Calculations on a hcp Co(10-10) slab [P63/mmc] (10.8 Å thick film) with DFT (PBE) yield a mean NN distance of 2.449 Å, a distance between the top and bottom atomic planes of the slab of 9.204 Å and a minimum distance between any two atoms of 2.426 Å.
Calculations on an arsenic atom occupying a germanium lattice site (AsGe) (next to 2 Pb and 2 Si) in PbSi2Ge3 [Imm2] (As doping level: 3.7%) with r2SCAN meta-GGA yield a density of electronic states g(E) within roughly 0.4 eV on either side of the Fermi level of 0.100 states/eV per atom.
With DFT-LDA, we obtain for a sheet of Sc2Ge2S5 [P-3m1] (2 layers) a VBM depth below vacuum of 6.23 eV.
Calculations on Ag2GeS3 [Cmc21] with r2SCAN meta-GGA yield a calculated minimum direct band gap of 1.013 eV. In experiments on it, the smallest direct gap is 2.13 eV (powder, UV-vis diffuse reflectance).
Calculations on Ge4BiSb3Se10 [Pm] with PET-OMat-S (machine-learned potential) yield a formation energy per atom of -0.23 eV atom⁻¹.
With DFT-LDA, we obtain for a tin atom occupying an aluminum lattice site (SnAl) (site 4 of 5) in intermetallic TaNbAl10 [P312] (Sn doping level: 10%) (remark: doubtful) a density of electronic states g(E) within roughly 0.4 eV on either side of the Fermi level of 0.329 states/eV per atom.
With DFT-LDA, we obtain for an intermetallic Ag2CuAl2(010) slab [Immm] (7.8 Å thick film) (remark: doubtful: it includes the strain energy of another functional's geometry) a surface energy of 1.40 J/m².
Calculations on a 2D sheet of ZrSnSe3S with DFT-LDA (remark: doubtful: it includes the strain energy of another functional's geometry) yield a formation energy per atom of -0.79 eV atom⁻¹.